formula, symmetry, system, method, remark, result, experiment
CaMg2As2, No. 164, -, SCAN, -, cell volume per atom 23 A^3/atom, volume 23.26 Å³/atom (diffraction)
CuGeO2, No. 129, -, MACE-MPA-0 (machine-learned potential), doubtful: it includes the strain energy of another functional's geometry, ΔH_f -0.9 eV/atom, -
NaCl-type CuO, -, -, LDA, -, electronic density of states near the Fermi level (within about 0.4 eV) 0.683 states/eV per atom; highest phonon frequency at q = 0 for the cell used in the calculation 414.8 cm^-1, -
CaLa2Hf, P-3m1, -, PET-OMAD-S (machine-learned potential), -, cell volume per atom 32 A^3/atom, -
YGe2SbTe5, P3m1, +1.6% uniaxial strain along [0001], rev-vdW-DF2, -, "strain-induced change in total energy 1.197 meV/atom; uniaxial stress (+ tensile, − compressive) 0.799 GPa", -
CoAu2Cu, No. 12, -, GGA-PBEsol, -, cell volume per atom 14 A^3/atom, -
WTi3, P2/m, -, GGA-PBE, -, electronic density of states near the Fermi level (within about 0.2 eV) 1.427 states/eV per atom; mean Fermi speed 2.276 10⁵ m/s, -
cubic diamond (C), -, +0.75% biaxial strain in the (111) plane, AIREBO (force field), -, strain-induced change in total energy 2.715 meV/atom; mean in-plane stress (negative in compression) 10.10 GPa, -
CsScBr3, No. 194, -, SevenNet-l3i5 (machine-learned potential), -, ΔH_f -1.8 eV/atom, -
Al3PAs2, P3m1, -2.4% biaxial strain in the (0001) plane, PBE+D3(BJ), -, theoretical E_g^dir 2.324 eV, -
Y2MnCoPb2, No. 115, -, RPBE, -, ΔH_f -0.2 eV/atom, -
Ga2TeSe, P-6m2, at 2 GPa, HSE, -, theoretical E_g^dir 0.987 eV, "GaTe0.5Se0.5 (alloy, monoclinic, C2/m): band gap 1.8 eV (nanostructure, photoluminescence)"